At the r²SCAN+rVV10 level, MgSr2P2 [Ibam] shows a hole mass (along c) of 0.39 m_e, a hole mass (along b) of 0.44 m_e and a hole mass (along a) of 3.3 m_e. According to r2SCAN, LaOF [Pnma] has a volume of 16 Å³/atom. When LaOF (R-3m) is measured, the volume is 15.96 Å³/atom (diffraction). According to r2SCAN, BaNiIrSi2 [I-4m2] has a theoretical band gap with spin-orbit coupling of 0.00 eV. At the r2SCAN level, Ni2Ca2Ge [Fdd2] shows a states at the Fermi level of 0.37 per eV per atom. According to r2SCAN, Pt3Rh4Fe2 [P-1] has a field gradient Vzz (Fe) of 1.15 ×10²¹ V/m² and a field gradient's asymmetry (Fe) of 0.36. According to r²SCAN+U, V5Li3O8 [C2/m] has a net magnetic moment of 0.1 μB/atom. At the r2SCAN level, Cu3PdSr2As4 [P-4m2] shows an electrons per atom (filled shells, Pd 4d) of 9.4, a band centre from the Fermi level (filled shells, Pd 4d) of -3.16 eV, an electrons per atom (filled shells, Cu 3d) of 9.7, a band centre from the Fermi level (filled shells, Cu 3d) of -3.29 eV, an electrons per atom (filled shells, As 4s) of 1.8 and a band centre from the Fermi level (filled shells, As 4s) of -11.23 eV. According to HSE06, Hf2TeSe3 [P-3m1] has a theoretical least direct gap of 0.65 eV, a theoretical band gap with spin-orbit coupling of 0.27 eV and a theoretical least direct gap with spin-orbit coupling of 0.39 eV.